Calculations on HfO₂ (P4₂/mnm, no. 136) (cell parameters taken from RuO₂) with r2SCAN yield a calculated Eg (direct) of 5.232 eV. As measured, unstrained HfO2 (phase not stated) has a smallest direct gap of 5.9 eV. Calculations on PbBi2SnO6 (R32) with PBE0@PBE yield a calculated Eg (direct) of 2.387 eV. Calculations on Ba2PbHfO6 (Fm-3m) with PBE yield a calculated Eg (direct) of 2.059 eV. Calculations on rhombohedral KNbO3 (R3m) (+1% uniaxial strain along [11-20]) with RPBE yield a calculated Eg (direct) of 3.030 eV. With HSEsol, we obtain for a 2D slab of MgSnO₂ (uniaxial strain of +3% parallel to the shortest primitive vector, no Poisson relaxation) a calculated Eg (direct) of 3.964 eV. With PBEsol0, we obtain for Cd2HgSeTe2 (P3m1) (+0.75% biaxial strain in the (0001) plane) a calculated Eg (direct) of 0.940 eV. With PBEsol, we obtain for Zr₂CaSrO₆ (I-42m, no. 121) (-1% [001] uniaxial strain) a calculated Eg (direct) of 3.801 eV. Calculations on ordered MoS₁.₅Se₀.₅ (P2₁/m, no. 11) with PBE+D3(BJ) yield a calculated Eg (direct) of 1.283 eV. Calculations on Ge₅Si (P3m1, no. 156) (-2% (0001) biaxial strain) with HSE06 yield a calculated Eg (direct) of 1.161 eV. With HSEsol, we obtain for ordered PbSe₀.₅Te₀.₅ (P-4m2, no. 115) a calculated Eg (direct) of 1.111 eV. When PbSe0.5Te0.5 (alloy, Fm-3m) is measured, the band gap is 0.3 eV (300 K, optical gap). Calculations on Sn₂ScKO₆ (Amm2, no. 38) with r2SCAN yield a calculated Eg (direct) of 2.921 eV. Calculations on Ti₃GeO₈ (Pm, no. 6) (uniaxially strained by +2% along [010], zero transverse strain) with LDA yield a calculated Eg (direct) of 2.842 eV. With r²SCAN+D3(BJ)-ATM, we obtain for HfSi3O8 (P2/m) a calculated Eg (direct) of 2.282 eV. With TASK, we obtain for ordered In₀.₂₅Al₀.₇₅N (P3m1, no. 156) (-0.5% (0001) biaxial strain) a calculated Eg (direct) of 2.309 eV. With HSE06, we obtain for Mo2STe3 (Imm2) (+1% biaxial strain in the (010) plane) a calculated Eg (direct) of 0.866 eV. With TPSS, we obtain for CuPt-ordered Ga₀.₅Al₀.₅As (+3.6% [0001] uniaxial strain) a calculated Eg (direct) of 0.811 eV. Calculations on B1 RbCl (under an applied pressure of 4.5 GPa) with PBE yield a calculated Eg (direct) of 5.557 eV. In the lab, RbCl (Fm-3m) at ambient pressure shows a band gap of 8.3 eV. With LDA, we obtain for HgCdMg₂Te₄ (Cm, no. 8) (+2% (010) biaxial strain) a calculated Eg (direct) of 0.536 eV. With WC, we obtain for SiCO₄ (P2, no. 3) (-1.2% (010) biaxial strain) a calculated Eg (direct) of 6.613 eV. Calculations on ordered Mg₀.₅Hg₀.₅I₂ (P-4m2, no. 115) (under biaxial strain of +1.5% in the (001) plane, other dimensions fixed) with PBE+D3(BJ) yield a calculated Eg (direct) of 1.728 eV. Calculations on SnHfO₄ (P-3m1, no. 164) (+1% (0001) biaxial strain) with GW (G₀W₀@PBE) yield a calculated Eg (direct) of 3.623 eV. Calculations on monoclinic InSe (+0.75% (010) biaxial strain) with LDA yield a calculated Eg (direct) of 0.932 eV. In the lab, unstrained InSe (hexagonal layered) shows a smallest direct gap of 1.4 eV. Calculations on ordered Si₂.₅Ge₀.₅N₄ (Pm, no. 6) (+0.75% (001) biaxial strain) with GFN1-xTB (tight binding) yield a calculated Eg (direct) of 4.047 eV. Calculations on ordered Hf₀.₇₅Ti₀.₂₅O₂ (I-42m, no. 121) (-1.2% [110] uniaxial strain) with r2SCAN yield a calculated Eg (direct) of 3.940 eV.